| Formula | Space group | System | Functional | Remark | Result | lab value |
|---|---|---|---|---|---|---|
| Ta-Mo compound Ta₇Mo | P2/m, monoclinic | W_Ta (site 2 of 4), 1 out of 28 | r2SCAN | - | density of states N(E) averaged over approximately E_F ± 0.4 eV 1.113 states/eV per atom | - |
| Al₂AsBi | I4̄2d, tetragonal | - | r2SCAN | - | average volume per atom 27 Å³/atom | - |
| Sn6S2SeTe3 | C2/m | - | PBEsol | - | modulus of rigidity (Hill average) 30.71 GPa; Young's modulus E in the Hill approximation 77.18 GPa; Poisson's ratio ν_H in the Hill approximation 0.257; v_L (polycrystal) 3.885 km/s; polycrystalline shear wave velocity 2.223 km/s; Debye characteristic temperature from elastic data 243.4 K | - |
| HfSe3 | P21/m | - | LDA | - | computed energy gap 0.3 eV | optical gap 1.02 eV (ZrSe3 type, diffuse reflectance spectroscopy) |
| orthorhombic BaCu₂Se₂ | - | - | HISS | - | computed minimum direct band gap 2.137 eV | optical gap 1.8 eV (roughly, at room temperature, by optical transmission and diffuse reflectance, on a polycrystal) |
| Ge₂Si₂Y₃ | C2/m, monoclinic | (001) surface, thickness t = 20.0 Å | vdW-DF3-opt1 | doubtful: it includes the strain energy of another functional's geometry | E_surf 1.2 J/m^2 | - |
| Fe₂Ga₂Ir₂TiZr | P4̄m2, tetragonal | - | HSE06 | - | computed energy gap 1.3 eV | - |
| Ca-Mg-Ga compound Ca₃Mg₂Ga | C2/m, monoclinic | Cd_Ga, 1 out of 6 | v2-sregTM | - | density of states N(E) averaged over approximately E_F ± 0.4 eV 0.706 states/eV per atom | - |
| Zr-Ti-Co-Pd compound ZrTiCoPd | P4mm, tetragonal | - | PBEsol | without LO-TO splitting | highest phonon wavenumber at q = 0 (without LO–TO splitting) 264 cm^-1 | - |
| Pd-Cu-In compound Pd₈Cu₂In | C2/m, monoclinic | (100) surface, thickness t = 19.8 Å | r²SCAN+SOC | - | density of states N(E) averaged over approximately E_F ± 0.2 eV 0.827 states/eV per atom | - |
| CdHgSeTe | P4̄m2, tetragonal | - | r²SCAN0 | - | computed widest gap in the density of states around E_F 1.337 eV; computed energy separation between the highest filled and lowest empty states 1.337 eV | - |
| Nb-Ru-Co compound NbRuCo₄ | F4̄3m, cubic | Ta_Nb, 1 out of 4 | HSE06 | - | density of states N(E) averaged over approximately E_F ± 0.4 eV 0.403 states/eV per atom; spin polarization P close to the Fermi level -46.13 %; net spin magnetization integrated over the cell 35.26 Bohr magnetons; largest atomic spin magnetic moment 2.099 Bohr magnetons | - |
| Mg-Pd-Sn compound Mg₂PdSn₂ | I4₁/amd, tetragonal | (101) surface, thickness t = 9.1 Å | sX-LDA | - | computed energy gap 0.0 eV | - |
| ScAl₂N₃ (scandium aluminum nitride) | Cm, monoclinic | - | HSE06 | - | computed energy gap 4.9 eV | - |
| NaReF6 | Fm-3m | (110) surface, 8.9 Å film | r²SCAN+D3(BJ)-ATM | - | magnetic moment per atom 0.2 μB per atom | - |
| La₂ScIr₄Sb₃ (lanthanum scandium iridium antimonide) | C222, orthorhombic | Pd_Ir (site 1 of 3), 1 out of 12 | HSE06 | - | energy of substitution -0.4 eV | - |